compound & space group & system & method & remark & result & experimental value \\
\hline
orthorhombic RuRh$_{2}$ & Immm & - & DFT (PBEsol) & without LO-TO splitting & ω$_{max}$(Γ) 227 cm⁻¹ & - \\
chalcopyrite cadmium germanium phosphide & - & -1.5% uniaxial strain along [001], other dimensions held & optB88-vdW & without LO-TO splitting & ω$_{max}$(Γ) 362 cm⁻¹ & - \\
orthorhombic Sc$_{2}$IrCu & Immm & - & r²SCAN-L & - & atomic volume 16.9 A^3/atom & - \\
AuCd-type MoIr & - & -2% biaxial strain in the (001) plane & DFT (r2SCAN) & - & atomic volume 14.3 A^3/atom & unstrained MoIr (Pmma): volume = 14.64 Å³/atom (diffraction) \\
Mg3ZnSe4 & Cm & - & MACE-MPA-0 (machine-learned potential) & - & ΔH$_{f}$ -1.12 eV per atom & - \\
monoclinic Ge$_{4}$Sn$_{2}$S$_{4}$TeSe & Cm & -0.5% biaxial strain in the (001) plane & DFT (PBEsol) & - & strain-induced change in total energy 0.383 meV/atom; avg. in-plane stress (+ = tension) -0.559 GPa & - \\
Zn2HfO4 & Imma & - & DFT-LDA & - & electron effective mass 0.30 m_e & - \\
monoclinic Ba$_{2}$MgB$_{2}$S$_{6}$ & C2/m & - & DFT (PBEsol) & - & mean electronic dielectric constant ε$_{∞}$ 5.376; mean long-wavelength refractive index 2.319 & - \\
hexagonal Ta$_{4}$ZrVN$_{6}$ & P$\bar{6}$ & on the lattice of Ta4NbVN6 & DFT (r2SCAN) & - & room-temperature resistivity 22.7 μΩ cm & - \\
orthorhombic Sc$_{3}$SiTeSe & Imm2 & - & DFT (PBEsol) & doubtful: it relaxed to a cell whose proportions differ from the given one's by over 8% & calculated band gap E$_{g}$ 0.00 eV & - \\
C54 titanium digermanide & - & - & DFT (r2SCAN) & - & electron-phonon coupling parameter 0.294; electron MFP at room temperature 11.48 nm & - \\
orthorhombic CaGeF$_{4}$ & Amm2 & - & RPA@r²SCAN & doubtful: it includes the strain energy of another functional's geometry & ΔH$_{f}$ -3.02 eV per atom & - \\
LaYO4 & P1 & +1.5% biaxial strain in the (010) plane & DFT (PBEsol) & without LO-TO splitting & ω$_{max}$(Γ) 849 cm⁻¹ & - \\
tetragonal AuMg$_{4}$ & I4/mmm & - & DFT-LDA & - & density of states within about 0.2 eV of the Fermi energy 0.349 states/eV per atom & - \\
cubic HfTaNbAu & F$\bar{4}$3m & - & hybrid DFT (HSE06) & - & density of states within about 0.2 eV of the Fermi energy 0.748 states/eV per atom; average Fermi velocity 3.968 10⁵ m/s; shear modulus (VRH average) 62.76 GPa; Young's modulus (Voigt–Reuss–Hill average) 168.2 GPa; elastic modulus C$_{11}$ 237.8 GPa; elastic modulus C$_{12}$ 144.4 GPa & - \\
tetragonal K$_{5}$PS & P4/mmm & - & hybrid DFT (HSE06) & - & atomic volume 32.5 A^3/atom & - \\
tetragonal IrPdGe$_{4}$ & P4/mmm & on the lattice of IrNiGe4 & MACE-MPA-0 (machine-learned potential) & without LO-TO splitting & ω$_{max}$(Γ) 223 cm⁻¹ & - \\
A7 antimony & - & +1.12% shear strain between [1-100] and [0001] & PET-OMAD-S (machine-learned potential) & - & strain-induced change in total energy 0.374 meV/atom; stress in shear 0.348 GPa & - \\
K2NaIrH6 & Fm-3m & +1.6% biaxial strain in the (110) plane & DFT (r2SCAN) & - & strain-induced change in total energy 1.454 meV/atom; avg. in-plane stress (+ = tension) 1.095 GPa & - \\
rhombohedral ZnIn$_{4}$P$_{4}$S & R3m & - & HSE12s & - & electron effective mass 0.11 m_e & - \\
tetragonal Co$_{2}$Ni$_{3}$Ag & P4/mmm & +1.5% biaxial strain in the (001) plane & r²SCAN+SOC & - & density of states within about 0.2 eV of the Fermi energy 0.852 states/eV per atom; largest on-site spin moment 2.015 μ_B; maximum absolute local orbital moment 0.082 μ_B & - \\
tetragonal WCo$_{8}$ & I4/mmm & - & GAM & - & magnetic moment 1.19 Bohr magnetons per atom & - \\
cubic Y$_{3}$AlN & Pm$\bar{3}$m & -0.8% biaxial strain in the (111) plane & PET-OMAD-S (machine-learned potential) & - & strain-induced change in total energy 1.785 meV/atom; avg. in-plane stress (+ = tension) -1.685 GPa & - \\
monoclinic ordered Zn$_{0.25}$Cd$_{0.75}$Te$_{0.75}$S$_{0.25}$ & Cm & - & AM05 & - & atomic volume 30.3 A^3/atom & - \\
orthorhombic Sn$_{7}$C & Pmm2 & - & DFT-LDA & - & lowest optical phonon frequency at Γ (imaginary shown as negative) 38.55 cm⁻¹ & - \\
tetragonal PtCu$_{6}$Zn & P4/mmm & - & hybrid DFT (HSE06) & doubtful: it includes the strain energy of another functional's geometry & ΔH$_{f}$ -0.14 eV per atom & - \\
orthorhombic ordered W$_{0.5}$Mo$_{0.5}$Rh & Pmmm & - & HISS & without LO-TO splitting & ω$_{max}$(Γ) 258 cm⁻¹ & - \\
tetragonal Fe$_{2}$Co & I4/mmm & at 16 GPa & MACE-MPA-0 (machine-learned potential) & - & atomic volume 11.0 A^3/atom & - \\
SnSSe & P-3m1 & - & vdW-DF3-opt2 & - & ΔH$_{f}$ -0.43 eV per atom & - \\
tetragonal Nb$_{3}$Ru$_{2}$Cu & P4/mmm & - & DFT (r2SCAN) & - & atomic volume 15.5 A^3/atom & - \\
trigonal ordered Ga$_{0.25}$Al$_{0.75}$N & P3m1 & -0.75% uniaxial strain along [0001] & DFT (r2SCAN) & - & average lateral strain 0.147 % & - \\
trigonal CrTiSi$_{3}$C$_{5}$ & P3m1 & - & HISS & - & magnetic moment 0.20 Bohr magnetons per atom & - \\